Computed values

Task: estimate the PBE result for zirconium germanate (ZrGeO4) (Pmn21).
Answer: volume 11.4 Å³ per atom
In the lab, ZrGeO4 (I41/a) shows a volume of 10.41 Å³/atom (diffraction).

Task: estimate the PBE+D3(BJ) result for ordered In0.5Ga0.5Se0.5Te0.5 (R3m) (+3% (0001) biaxial strain).
Answer: lowest optical phonon at the zone centre (negative if imaginary) 39.80 cm⁻¹

Task: estimate the PET-OMAD-S (machine-learned potential) result for In2PCl (R-3m).
Answer: shear modulus (Hill average) 9.20 GPa, Young's modulus (Hill average) 25.95 GPa, elastic constant C11 69.66 GPa, elastic constant C12 38.67 GPa, elastic constant C13 37.54 GPa and elastic constant C33 64.55 GPa

Task: estimate the PET-OMAD-S (machine-learned potential) result for tantala (Ta2O5) (Cmmm) (uniaxial [100] strain of -1.5%).
Answer: energy relative to the unstrained cell 2.306 meV/atom and uniaxial stress, positive in tension -3.573 GPa

Q: What does PBEsol give for beta-tellurium trioxide (-4.5% (0001) biaxial strain)?
A: The energy relative to the unstrained cell is 23.41 meV/atom and the mean in-plane stress, positive in tension is -7.490 GPa.

Q: What does GFN1-xTB (tight binding) give for SnSi4C3Ge2 (R3m) (at 4 GPa)?
A: The volume is 15.4 Å³ per atom.

Task: estimate the PBEsol result for Ce2NiSi3 (P-6m2).
Answer: volume 18.5 Å³ per atom

Task: estimate the PET-OMat-S (machine-learned potential) result for In3GaAl2N6 (Cm) (uniaxial [100] strain of -1%).
Answer: energy relative to the unstrained cell 0.866 meV/atom and uniaxial stress, positive in tension -2.053 GPa

Q: What does MEAM (force field) give for CoPd (C2/m) (+1% (100) biaxial strain)?
A: The energy relative to the unstrained cell is 4.062 meV/atom and the mean in-plane stress, positive in tension is 4.881 GPa.

Task: estimate the MACE-MPA-0 (machine-learned potential) result for Co2Si5 (P4/mmm).
Answer: formation energy -0.24 eV per atom

Task: estimate the HSE06@PBE result for GeSi2O6 (C2) (+1% (001) biaxial strain).
Answer: calculated smallest direct gap 6.847 eV

Task: estimate the GW (G0W0@PBE) result for anatase-type zirconium dioxide (+1.5% (001) biaxial strain).
Answer: calculated smallest direct gap 5.712 eV
Experimentally, unstrained ZrO2 (monoclinic, P21/c) has a smallest direct gap of 5.3 eV (electron energy loss spectroscopy).